Simulation summary

formula & symmetry & case & theory & V/N [Å³/atom] & measured \\
\hline
Ba3PbTb8Pd4O20 & I4 & no spin & r²SCAN & 14.0 & - \\
LiSbClF$_{5}$ & #1 & - & r2SCAN+rVV10 & 14.9 & - \\
Ca$_{2}$Ag$_{3}$TaO$_{6}$ & #12 & - & r²SCAN & 15.3 & - \\
antiperovskite Li$_{3}$OBr & - & - & r²SCAN & 12.3 & volume 13.35 Å³/atom (diffraction) \\
A-La$_{2}$O$_{3}$ & - & - & r²SCAN & 16.4 & La2O3 (Ia-3): volume 18.62 Å³/atom (diffraction) \\
I-Cu$_{2}$WS$_{4}$ & - & - & HSE06+D3 & 20.1 & - \\
Si$_{3}$O$_{5}$(O$_{2}$) & #1 & - & r²SCAN & 13.3 & - \\
Na$_{8}$AuSc$_{7}$O$_{16}$ & #12 & - & r²SCAN & 11.9 & - \\
Ti2AlN & P63/mmc & - & r²SCAN & 13.1 & - \\
GdHoAl6 & P-6m2 & - & r²SCAN & 19.5 & - \\
KMgH$_{2}$F & #123 & - & r2SCAN+rVV10 & 12.5 & - \\
PtIrBrCl$_{7}$ & #21 & - & r2SCAN+rVV10 & 24.0 & - \\